Simulation summary

| crystal | space group | system | experiment | functional | volume [Å³ per atom] |
|---|---|---|---|---|---|
| Mo2N | No. 141 | +1% equibiaxial strain in (001) | unstrained Mo2N (I41/amd): volume = 11.76 Å³/atom (diffraction) | DFT-PBEsol | 11.9 |
| Hg2SeTe | No. 156 | - | - | rev-vdW-DF2 | 33.9 |